Computed values

RuIrO4 (space group Cmmm), -0.75% biaxial strain in the (100) plane / r2SCAN / computed band gap: 0.00 eV
TiSiO4 (space group F-43m) / HSE06 / computed band gap: 5.52 eV
NbAs (space group I41md), -1% biaxial strain in the (110) plane / PW91 / computed band gap: 0.00 eV; vs expt.: unstrained NbAs (I41md): band gap = 0 eV (a metal, no gap)
ordered WS0.5Se1.5 (space group P-3m1), P-3m1 order with 20% unlike pairs / GFN1-xTB (tight binding) / computed band gap: 0.87 eV
NiCl2, freestanding sheet / HSE06 / computed band gap: 4.09 eV
KCuO (space group F-43m), on the lattice of KNaO / r2SCAN / computed band gap: 0.00 eV
ordered Sn0.25Si0.75O2 (space group P3) / HSE06 / computed band gap: 5.15 eV
PbSi3C2Ge2 (space group P3m1), at 4 GPa / r2SCAN+rVV10 / computed band gap: 0.00 eV
PbSrTi2O6 (space group Pmm2) / PBEsol0 / computed band gap: 4.58 eV; vs expt.: Pb0.5Sr0.5TiO3 (alloy): optical gap = 3.55 eV (film)
tetragonal PtS, +3.6% shear strain between [110] and [001] / GW (G₀W₀@PBE) / computed band gap: 1.20 eV; vs expt.: unstrained PtS (P42/mmc): band gap = 0.64 eV (thermal gap)
MgLu (space group Pm-3m), on the lattice of MgDy / r2SCAN / computed band gap: 0.00 eV
As4P3Cl3 (space group Pc), +2.25% biaxial strain in the (001) plane / HSE06@PBE / computed band gap: 1.19 eV
BN (space group Fmm2) / PBE0 / computed band gap: 5.46 eV; vs expt.: BN (phase not stated): band gap = 5.9 eV (298 K)
Sr2MgGe2O7 melilite, +1% uniaxial strain along [001], other dimensions held / PBE / computed band gap: 3.70 eV
TiSiC2 (space group P63mc) / HSE03 / computed band gap: 1.51 eV
SnGe2SiO8 (space group Cmm2), +2% biaxial strain in the (001) plane / vdW-DF-cx / computed band gap: 1.01 eV